Er2Ru2O7 (Fd-3m), 99Ru Mössbauer spectrum
functional: r2SCAN meta-GGA
ruthenium isomer shift referenced to metallic ruthenium: -0.24 mm/s
e²qQ for Ru: -1.17 mm/s
electric field gradient V_zz at Ru: -15.1 ×10²¹ V/m²
EFG asymmetry parameter η at the Ru site: 0.05

AmGe2VO7 (C2)
functional: r2SCAN+U
effective density of states in the valence band at room temperature: 5.4e+20 cm^-3
energy separation to the next valence band of the same spin: 0.23 eV
ΔE to VB top of opposite spin: 2.38 eV

Cs2RbSr2Br7 (I4/mmm)
functional: r2SCAN+rVV10
E_f: -2.2 eV per atom

Fe3Pd12Cu (P4/mmm)
functional: r2SCAN meta-GGA
net magnetization: 0.9 Bohr magnetons per atom

CuWO4 (P-1)
functional: HSE06 hybrid DFT
calculated lowest direct bandgap: 3.84 eV
calculated band-gap energy (incl. SOC): 3.68 eV
expt.: band gap 2.3 eV (triclinic, wolframite-related, 300 K, optical absorption)

CaMg3Rh (P21/m)
functional: r2SCAN meta-GGA
density of states at the Fermi energy: 0.44 per eV per atom

Cs2SiH6 (P-3m1)
functional: r2SCAN + spin-orbit coupling
valence-band spin splitting: 0.00 meV
valence-band spin-splitting coefficient α: 0.00 eV Å
conduction-band spin splitting Δ_c: 0.00 meV
conduction band spin splitting parameter α_c: 0.00 eV Å

Sr3O2(PO4) (Cmc21)
functional: r2SCAN meta-GGA
distance between the nearest phosphorus and oxygen atoms: 1.55 Å
distance between the nearest strontium and oxygen atoms: 2.36 Å

SbO2(OH) (Fdd2)
functional: r2SCAN meta-GGA
n(Sb 5s) per atom summed over filled states: 0.7
band center ε_5s − E_VBM of occupied Sb states: -8.56 eV
n(Sb 5p) per atom summed over filled states: 1.1
band center ε_5p − E_VBM of occupied Sb states: -5.04 eV
n(O 2p) per atom summed over filled states: 5.1
band center ε_2p − E_VBM of occupied O states: -2.65 eV

YScRh (P21/m)
functional: r2SCAN meta-GGA
n(Y 4d) per atom summed over filled states: 2.0
centroid of the occupied Y 4d PDOS (E_F = 0): -1.79 eV
n(Sc 3d) per atom summed over filled states: 1.8
centroid of the occupied Sc 3d PDOS (E_F = 0): -1.98 eV
n(Rh 4d) per atom summed over filled states: 8.4
centroid of the occupied Rh 4d PDOS (E_F = 0): -2.68 eV

YRuRhP2 (I-4m2)
functional: r2SCAN meta-GGA
remark: metallic, and in good metals electrons carry most of the heat
bulk/shear modulus ratio: 1.78
v_l: 6.46 km s⁻¹
shear sound velocity: 3.66 km s⁻¹
average sound velocity: 4.07 km s⁻¹
θ_D: 487 K
minimal lattice thermal conductivity (k_min): 1.2 W/m·K

NaTlMnI6 (P312)
functional: r2SCAN+U+rVV10
volume: 36 Å³/atom

TiPd6Au2 (Fmmm)
functional: r2SCAN meta-GGA
distance between the nearest palladium and gold atoms: 2.72 Å
distance between the nearest titanium and palladium atoms: 2.72 Å

Ba3Ru2TaO9 (P63/mmc)
functional: r2SCAN meta-GGA
n(Ba 5p) per atom summed over filled states: 5.9
centroid of the occupied Ba 5p PDOS (E_F = 0): -12.33 eV
n(Ru 4d) per atom summed over filled states: 6.1
centroid of the occupied Ru 4d PDOS (E_F = 0): -3.35 eV
n(Ta 5d) per atom summed over filled states: 2.4
centroid of the occupied Ta 5d PDOS (E_F = 0): -5.37 eV

Y2In3Si (Pmm2)
functional: r2SCAN meta-GGA
imaginary part of the dielectric constant due to interband transitions at 3 eV: 15
imaginary part of the dielectric constant due to interband transitions at 5 eV: 6.7

Ba2AgZnSn2 (P-6m2)
functional: r2SCAN meta-GGA
imaginary part of the dielectric constant due to interband transitions at 0.5 eV: 10
imaginary part of the dielectric constant due to interband transitions at 0.75 eV: 16
imaginary part of the dielectric constant due to interband transitions at 1 eV: 25
imaginary part of the dielectric constant due to interband transitions at 1.25 eV: 23
imaginary part of the dielectric constant due to interband transitions at 1.5 eV: 14
imaginary part of the dielectric constant due to interband transitions at 2 eV: 14

FeZnGe (Pmmm)
functional: HSE06 hybrid DFT
calculated energy band gap: 0.0 eV

CeScS3 (Pnma)
functional: r2SCAN meta-GGA
n(Ce 5d) per atom summed over filled states: 1.7
n(Ce 4f) per atom summed over filled states: 1.2
band center ε_4f − E_VBM of occupied Ce states: -0.27 eV
n(Sc 3d) per atom summed over filled states: 1.6
n(S 3p) per atom summed over filled states: 4.7
band center ε_3p − E_VBM of occupied S states: -3.08 eV

C18H15NO4 (P-1)
functional: r2SCAN+rVV10
distance between the nearest hydrogen and nitrogen atoms: 1.02 Å
distance between the nearest carbon and hydrogen atoms: 1.08 Å
distance between the nearest carbon and oxygen atoms: 1.22 Å
NN C–C separation: 1.35 Å

Ti2Mn2Ir2GaAl (C222)
functional: r2SCAN meta-GGA
highest spin moment in any atom-centred sphere: 3.66 Bohr magnetons
relative energy of the lowest-lying non-altermagnetic spin structure (lowest altermagnet taken as zero): -18 meV per magnetic atom

MgHg2 (I4/mmm)
functional: r2SCAN meta-GGA
distance between the nearest magnesium and mercury atoms: 2.90 Å

BaCa2MgPd (P4/mmm)
functional: r2SCAN meta-GGA
CIE L*: 78
a*: -1
CIELAB b* (+ yellow, − blue): 9
C* value in CIELAB color space: 9

HfCrMn (Imma)
functional: r2SCAN meta-GGA
average partial charge on hafnium by Bader partitioning: 1.15 e
average partial charge on chromium by Bader partitioning: -0.39 e
average partial charge on manganese by Bader partitioning: -0.76 e

Tm3Cu4Si4 (Immm)
functional: r2SCAN meta-GGA
bulk modulus B_0: 121 GPa

CaIrN (P42/mmc)
functional: HSE06 hybrid DFT
calculated band-gap energy (incl. SOC): 0.00 eV

NiScF6 (R-3)
functional: HSE06 hybrid DFT
calculated energy band gap: 3.6 eV

La3Ag4Sn2 (C2/m)
functional: r2SCAN meta-GGA
stiffness coefficient c46: -1.7 GPa

LaMgAgAl (F-43m)
functional: r2SCAN meta-GGA
n(Al 3p) per atom summed over filled states: 2.5
centroid of the occupied Al 3p PDOS (E_F = 0): -1.77 eV

Mn3Co (P4/mmm)
functional: r2SCAN meta-GGA
CIE L*: 79
a*: -1
CIELAB b* (+ yellow, − blue): -2
C* value in CIELAB color space: 2

La2Au5Zn3 (Ibam)
functional: r2SCAN meta-GGA
⟨V_Bader⟩(La): 22.1 Å^3
⟨V_Bader⟩(Au): 24.5 Å^3
⟨V_Bader⟩(Zn): 14.0 Å^3

CaLa3C (P21/c)
functional: r2SCAN meta-GGA
average partial charge on calcium by Bader partitioning: 0.69 e
average partial charge on lanthanum by Bader partitioning: 0.44 e
average partial charge on carbon by Bader partitioning: -2.00 e

C8H9F8N4NiP (P4/nmm)
functional: HSE06 hybrid DFT
calculated energy band gap: 3.7 eV